First-principles data

r²SCAN+rVV10 run on (100) Sn2NiSr surface [Cmcm], no spin finished: surface energy = 1.00 J/m²
r²SCAN+rVV10 run on (100) As2Se3 surface [C2/m] finished: surface energy = 0.20 J/m²
Boltzmann equation in r²SCAN run on Pt2Gd7Te2 [Imm2] finished: share of the lattice thermal conductivity that is tunnelling between modes at 300 K by the Boltzmann equation in r2SCAN = 18.10 %, mean width of the phonons, as a share of their frequency, at 300 K by the Boltzmann equation in r2SCAN = 2.99 %
DFT-r2SCAN run on NbV2P [P42/n] finished: net magnetic moment = 0.00 μB per atom
r²SCAN+rVV10 run on SnAl2Te [I-42d] finished: lattice thermal conductivity in its best direction at 300 K by the Boltzmann equation in r2SCAN = 19.28 W/(m K)
DFT-HSE06 run on AlZn2AgTe4 [I-4] finished: net magnetic moment = 0.00 μB per atom
DFT-r2SCAN run on 2H-CoBaO3 [P63/mmc] finished: formation energy = -2.05 eV per atom
Boltzmann equation in r²SCAN+U run on Ti4Ni15O24 [P-3m1] finished: mean width of the phonons, as a share of their frequency, in r2SCAN+U at 300 K = 1.4 %
DFT-r2SCAN run on In2ZnCu2S5 [Cm] finished: lattice thermal conductivity along a at 300 K by the Boltzmann equation in r2SCAN = 7.79 W/(m K), lattice thermal conductivity along b at 300 K by the Boltzmann equation in r2SCAN = 8.81 W/(m K), lattice thermal conductivity along c at 300 K by the Boltzmann equation in r2SCAN = 7.58 W/(m K), free path beyond which half of the heat is carried at 300 K by the Boltzmann equation in r2SCAN = 199.7 nm, mean lattice thermal conductivity with one isotope of each element at 300 K by the Boltzmann equation in r2SCAN = 8.12 W/(m K), share of the heat-carrying phonons' scattering that is by four-phonon collisions at 300 K by the Boltzmann equation in r2SCAN = 19.2 %
DFT-r2SCAN run on V2TiC3 [C2/m] finished: resistivity at 300 K = 38.9 μΩ cm
DFT-r2SCAN run on Al2La2Ge [Cmcm] finished: volume = 25.9 Å³ per atom
DFT-r2SCAN run on Co2TiGe [F-43m] finished: formation energy = -0.19 eV per atom [experiment: Co2TiGe (Fm-3m): formation enthalpy -237 kJ/mol (give or take 0.039, at 298 K, by direct synthesis calorimetry)]
DFT-r2SCAN run on (312) Al4Co2Mn surface [P4/mmm] finished: surface energy = 2.01 J/m²
DFT-PBEsol run on Al2GaNi2 [P-3m1] finished: shear modulus = 88 GPa, Young's modulus = 220 GPa
r²SCAN+rVV10 run on MgAgF3 [Pnma] finished: volume = 11.7 Å³ per atom
rev-vdW-DF2 run on kawazulite (Bi2Te2Se) finished: net magnetic moment = 0.00 μB per atom
r²SCAN+rVV10 run on (11-2) K2N2Cl surface [C2/m] (remark: perhaps lowered by a distortion) finished: surface energy = 0.44 J/m²
r²SCAN+rVV10 run on Cd8Te7S [P-42m] finished: net magnetic moment = 0.00 μB per atom
DFT-r2SCAN run on Ho2Ni2Al [Immm] (remark: 4f moments left out) finished: net magnetic moment = 0.00 μB per atom
r²SCAN, for the best-conducting or the mean polarisation run on W2N3 [P63/mmc] (remark: above a zero of ε1 at 1.01 eV that is too damped to count) finished: energy of the lowest plasmon for the best-conducting or the mean polarisation = 16.07 eV
G0W0@r²SCAN run on ZnPtCa2 [Amm2] finished: lifetime of electrons at 2 eV by G0W0 = 4.1 fs, inelastic mean free path of electrons at 2 eV by G0W0 = 1.46 nm, inelastic mean free path of electrons at 5 eV by G0W0 = 0.3 nm, lifetime of holes at 2 eV by G0W0 = 5.1 fs, inelastic mean free path of holes at 2 eV by G0W0 = 1.7 nm
DFT-PBEsol run on (10-10) InVNbC surface [P-3m1] finished: work function = 4.16 eV
r²SCAN+rVV10 run on Nb2Se [P4/nmm] finished: formation energy = -0.63 eV per atom
Ziman's formula (on r²SCAN's electron-phonon coupling, with PBEsol's spin-orbit correction) run on Ni6TaTi [P-6m2] finished: rise of the phonon-limited resistivity with temperature at 300 K in r2SCAN, with any correction for spin-orbit coupling = 0.378 % per K